Computed values

Q: What does r2SCAN give for SnSi5 in P3m1?
A: The V/N is 22 Å³/atom.

Q: What does SevenNet-0 (machine-learned potential) give for α-molybdenum diboride?
A: The V/N is 9 Å³/atom.
In experiments on MoB2 (P6/mmm), the volume is 8.14 Å³/atom (diffraction).